PbBr2 (P-3m1, trigonal) | HSEsol | calculated lowest direct bandgap: 3.44 eV | calculated density: 5.54 g/cm³ [measured: PbBr2 (Pnma): band gap 4.1 eV (8 K, two-photon excitation spectroscopy), density 6.676 g/cm³ (273 K)]
AuHgTlTe2 (Pnma, orthorhombic) | HSE06 | calculated lowest direct bandgap: 0.95 eV
MnLi2O3 (Cmc21, orthorhombic) | r²SCAN+U | calculated lowest direct bandgap: 2.67 eV [measured: MnLi2O3 (C2/m): optical gap 2.03 eV (roughly, at an unstated temperature, from the optical absorption edge)]
tetragonal CaTiO3 (I4/mcm) | HSE06 | calculated lowest direct bandgap: 3.86 eV | calculated density: 4.06 g/cm³ | ΔE vs. competing phases: 16 meV/atom [measured: CaTiO3 (orthorhombic perovskite, Pnma): smallest direct gap 3.5 eV (Gamma-Gamma, approximate); CaTiO3 (perovskite, Pnma): density 4 g/cm³ (approximate)]
NaCd2ScTe4 (P-3m1) | HSE06 | calculated lowest direct bandgap: 1.95 eV
TaTiLaO6 (P312, trigonal) | HSE06 | calculated lowest direct bandgap: 5.32 eV
BaCu2S2 (I4/mmm) | HSEsol | calculated lowest direct bandgap: 1.31 eV | calculated density: 5.87 g/cm³ | ΔE vs. competing phases: 14 meV/atom [measured: BaCu2S2 (α, Pnma): band gap 2.3 eV]
NiRbCsO3 (Ama2, orthorhombic) | r2SCAN | calculated lowest direct bandgap: 0.56 eV
AlAgNa2P2 (Ibam, orthorhombic) | HSE06 | calculated lowest direct bandgap: 1.77 eV | calculated density: 3.41 g/cm³ | ΔE vs. competing phases: -20 meV/atom
Ba2OICl (Ima2, orthorhombic) | HSE06 | calculated lowest direct bandgap: 4.59 eV
RbAgBr2 (Cmcm) | r²SCAN+rVV10 | calculated lowest direct bandgap: 2.93 eV
double perovskite MoCoBa2O6 | r2SCAN | calculated lowest direct bandgap: 1.15 eV
Ca3SiO (Pm-3m) | HSE06 | calculated lowest direct bandgap: 0.46 eV [measured: Ca3SiO (Pnma): band gap 0.87 eV (powder, diffuse reflectance)]
Cs2TlAlF6 (Fm-3m) | HSE06 | calculated lowest direct bandgap: 7.02 eV
TiCs2Se3 (Cmcm, orthorhombic) | HSEsol | calculated lowest direct bandgap: 1.73 eV | calculated density: 4.50 g/cm³
AuLiCs2Cl6 (I4/mmm, tetragonal) | HSE06 | calculated lowest direct bandgap: 2.50 eV
AcLiTeF2 (R-3m, rhombohedral) | HSE06 | calculated lowest direct bandgap: 3.98 eV | calculated density: 6.51 g/cm³ | ΔE vs. competing phases: 19 meV/atom
GaInHgSe4 (I-4, tetragonal) | HSE06+D3 | calculated lowest direct bandgap: 1.71 eV | calculated density: 6.30 g/cm³ | ΔE vs. competing phases: 10 meV/atom
CsIBr (I4/mmm, tetragonal) | r2SCAN | calculated lowest direct bandgap: 2.38 eV
TlKO2 (R-3m, rhombohedral) | HSE06 | calculated lowest direct bandgap: 2.15 eV
Li3RbSiO4 (P-1, triclinic) | HSE06 | calculated lowest direct bandgap: 6.32 eV
GaBaSiH (P3m1, trigonal) | HSE06 | calculated lowest direct bandgap: 1.53 eV
VO (Pmmn, orthorhombic) | r²SCANh | calculated lowest direct bandgap: 3.24 eV | calculated density: 5.66 g/cm³ [measured: VO (Fm-3m): density 5.55 g/cm³ (298 K)]
CrMgN2 (P63/mmc, hexagonal) | r2SCAN | calculated lowest direct bandgap: 0.71 eV